- Ba2LaTaO6 (Pmm2), at 2 GPa: DFT-r2SCAN volume 17.5 Å³/atom
- BrClIn2, 2D sheet, strained +3% along both in-plane axes: HSE06@PBE calculated smallest direct gap 3.135 eV
- millerite-type nickel(II) selenide: SevenNet-0 (machine-learned potential) (remark: doubtful: it includes the strain energy of another functional's geometry) energy relative to the P4/nmm structure -54.09 meV/atom
- CHfN2Ta2 (P3m1, No. 156): DFT-r2SCAN volume 11.2 Å³/atom
- Ba3Hf2O9Zr (P4/mmm, No. 123): MACE-MPA-0 (machine-learned potential) volume 15.1 Å³/atom
- wurtzite AlAs (P63mc): DFT-r2SCAN elastic constant C13 35.03 GPa, elastic constant C33 162.1 GPa, elastic constant C44 35.96 GPa, Poisson's ratio (Hill average) 0.259, Vickers hardness (empirical estimate) 6.632 GPa, longitudinal speed of sound in a polycrystal 6.039 km/s; vs measured: AlAs (F-43m): Poisson's ratio = 0.27, Knoop hardness = 5 GPa, longitudinal speed of sound = 5.7 km/s (approximate, derived from GaAs/AlAs superlattice line frequencies with elastic model, along growth axis, Raman folded acoustic phonons)
- SiO2 (P6222), +1% biaxial strain in the (0001) plane: Tersoff (force field) energy relative to the unstrained cell 0.927 meV/atom, mean in-plane stress, positive in tension 1.042 GPa
- MoN2W (P3m1, No. 156), (10-10) biaxial strain, ε∥ = +2%, ε⊥ = 0: DFT-r2SCAN (remark: doubtful) mean Fermi velocity 3.448 10⁵ m/s
- BrCd2Cl3 (P3m1, No. 156): HSE06@PBE calculated smallest direct gap 3.997 eV
- trigonal Te (P3121): PBE+D3(BJ) lattice constant a 4.313 Å, lattice constant c 5.968 Å, density 6.610 g/cm³, mean distance to the nearest neighbour 2.917 Å, shortest distance from Te to its first shell of neighbours 2.917 Å, longest distance from Te to its first shell of neighbours 2.917 Å; vs measured: a = 4.457, c = 5.926 Å (hexagonal A8), density = 6.24 g/cm³ (hexagonal-rhombohedral, 293 K)
- SSn2Te (P4/mmm, No. 123), using the Pb2TeS cell parameters: DFT-PBE shear modulus (Hill average) 23.58 GPa, Young's modulus (Hill average) 56.78 GPa, elastic constant C11 61.96 GPa, elastic constant C12 26.91 GPa, elastic constant C13 6.48 GPa, elastic constant C33 84.15 GPa
- copper(II) oxide (Fm-3m, No. 225): DFT-PBE formation energy -0.55 eV/atom; vs measured: CuO (tenorite, C2/c): formation enthalpy = -0.815 eV/atom (298 K)
- Ba2ZrTiO6 (P4/mmm), at 8 GPa: DFT-r2SCAN (remark: doubtful) hole mass (harmonic mean over directions) 1.160 m_e
- hafnium orthosilicate (F-43m, No. 216): SCAN (remark: doubtful) hole mass (harmonic mean over directions) 1.964 m_e
- AuTh (Cmcm, No. 63), (001)-plane biaxial strain: +3%: DFT-r2SCAN density of states within about 0.2 eV of the Fermi level 1.045 states/eV per atom, energy relative to the unstrained cell 14.37 meV/atom, mean in-plane stress, positive in tension 2.708 GPa
- Hf2S8TiZr (P2/m, No. 10), +4.5% uniaxial deformation along [010], cell otherwise fixed: DFT-HSE06 calculated smallest direct gap 1.308 eV
- S7TeW4 (P3m1, No. 156), +3% uniaxial deformation along [11-20], cell otherwise fixed: GFN1-xTB (tight binding) mean electron effective mass 0.62 m_e
- MgTe3Zn2 (Cm, No. 8): DFT-r2SCAN lattice constant a 16.36 Å, lattice constant b 4.393 Å, lattice constant c 10.52 Å, density 4.913 g/cm³, mean distance to the nearest neighbour 2.672 Å, β of the conventional cell 105.9 °
- Co8Ta3Ti (P3m1, No. 156): EAM (force field) elastic constant C44 49.77 GPa
- CsLi3S2 (P-3m1, No. 164), (0001)-plane biaxial strain: -1%: DFT-PBE mean electron effective mass 0.44 m_e
- orthorhombic zinc silicon nitride (Pna21, No. 33), +3% uniaxial deformation along [010], cell otherwise fixed: PBE+D3(BJ) hole mass (harmonic mean over directions) 1.121 m_e, energy relative to the unstrained cell 9.602 meV/atom, uniaxial stress, positive in tension 9.545 GPa
- C4Si3Ti (P3m1, No. 156), under 1.5 GPa: MACE-MPA-0 (machine-learned potential) volume 11.2 Å³/atom
- AsCdClMn (R3m, No. 160), (10-10) biaxial strain, ε∥ = +2%, ε⊥ = 0: DFT-PBE (remark: not the ground state) density of states within about 0.2 eV of the Fermi level 0.368 states/eV per atom, mean Fermi velocity 2.786 10⁵ m/s, spin polarisation near the Fermi level -38.35 %, largest spin moment on one atom 4.178 μB, energy relative to the unstrained cell 4.715 meV/atom, mean in-plane stress, positive in tension 1.399 GPa
- TiTa2MoAl8 (Imm2): PET-OMAD-S (machine-learned potential) volume 15.5 Å³/atom